First-principles data

In experiments on unstrained Cd0.5Zn0.5Se (alloy, F-43m), the band gap is 2.1 eV (experimental value quoted from Adachi's 2009 compilation). B3PW91 predicts that trigonal ordered Cd0.5Zn0.5Se (P3m1) (+0.5% biaxial strain in the (0001) plane) has a computed smallest direct gap of 1.917 eV.

PBE gives cuprite Cu2O (+0.8% biaxial strain in the (110) plane) an energy relative to the unstrained cell of 0.225 meV/atom and a mean in-plane stress, positive in tension of 0.356 GPa.

PBE predicts that trigonal LaTiO3 (P3m1) has a formation energy of -2.89 eV per atom.

PBEsol predicts that tetragonal Fe3Pt2 (I4/mmm) has a formation energy of -0.12 eV per atom.

PBE predicts that tetragonal ordered Sr0.5Ca0.5RuO3 (P4/mmm) (at 12 GPa) has a spin polarisation near the Fermi level of 5.70 %.

As measured, P3N5 (amorphous) has a static permittivity of 4.4 (film, 298 K, plasma-deposited, independent of frequency). PBEsol predicts that gamma-P3N5 (-2.4% biaxial strain in the (001) plane) has a static dielectric constant of 10.1.

PBE gives monoclinic Pb5SnSe6 (P2/m) (+0.8% biaxial strain in the (010) plane) an energy relative to the unstrained cell of 1.082 meV/atom and a mean in-plane stress, positive in tension of 0.715 GPa.

As measured, GaAs (F-43m) has a Poisson's ratio of 0.24, a Knoop hardness of 7.35 GPa (Knoop microindentation), a longitudinal speed of sound of 5150 m/s, a transverse speed of sound of 3.35 km/s (300 K) and a Debye temperature of 345 K (cubic, 300 K). r2SCAN gives GaAs a Poisson's ratio (Hill average) of 0.230, a Vickers hardness (empirical estimate) of 7.200 GPa, a longitudinal speed of sound in a polycrystal of 5.073 km/s, a transverse speed of sound in a polycrystal of 3.005 km/s and an elastic Debye temperature of 349.8 K.